DFT results

1. Sc2NiInO6 (#146): LDA+U total magnetic moment per atom 0.30 μB/atom
2. Li2MgSn (F-43m): MS0 average DOS within approximately ±0.2 eV of the Fermi level 0.083 states/eV per atom
3. ZrMoS2Te2 (P3m1): DFT-LDA (remark: doubtful: it includes the strain energy of another functional's geometry) formation enthalpy -0.83 eV atom⁻¹
4. MnAu4In3 (#139): OFR2 total magnetic moment per atom 0.51 μB/atom
5. CoSi (C2/m): PET-OMat-S (machine-learned potential) volume per atom 11.9 A^3/atom
6. ordered CdSe0.75Te0.25 (#8), (100) biaxial strain, ε = +2.4%: MACE-MPA-0 (machine-learned potential) volume per atom 32.8 A^3/atom
7. Be3CdHg3S7 (R3m): DFT (r2SCAN) formation enthalpy -0.57 eV atom⁻¹
8. CO2 phase III, +2.4% axial strain in the [100] direction: PET-OMAD-S+D3(BJ) (machine-learned potential) volume per atom 15.1 A^3/atom; vs lab value: unstrained CO2 (Pa-3): volume = 14.82 Å³/atom (150 K, diffraction)
9. C2H14F4O5SeZr (#2): rVV10 (remark: without LO-TO splitting) maximum zone-center phonon frequency (no LO-TO splitting) 3458 cm^-1
10. B2 ScAg (Pm-3m): DFT-LDA bulk modulus B 103 GPa
11. Mg3Co4Ga (#123): DFT-LDA average DOS within approximately ±0.2 eV of the Fermi level 1.209 states/eV per atom, spin polarization near the Fermi level -52.13 %, largest local spin magnetic moment μ_spin 0.643 Bohr magnetons
12. HfH2S2 (#12): HSE06+D3(BJ) calculated minimum vertical band gap 3.052 eV
13. Au2CdGeSe2Te2 (Fmm2): OFR2 average DOS within approximately ±0.2 eV of the Fermi level 0.105 states/eV per atom
14. Mn2Pd4SiGe (Amm2), no spin: DFT (PBEsol) average DOS within approximately ±0.4 eV of the Fermi level 1.151 states/eV per atom, energy difference ΔE with respect to the ferromagnetically initialised state 807.3 meV per Mn atom
15. Rb2GeClBr5 (#107): hybrid DFT (HSE06) calculated VBM–CBM gap 2.13 eV
16. NbMo2CrN2 (P4mm), +2% biaxial strain in the (001) plane: DFT (PBEsol) volume per atom 11.9 A^3/atom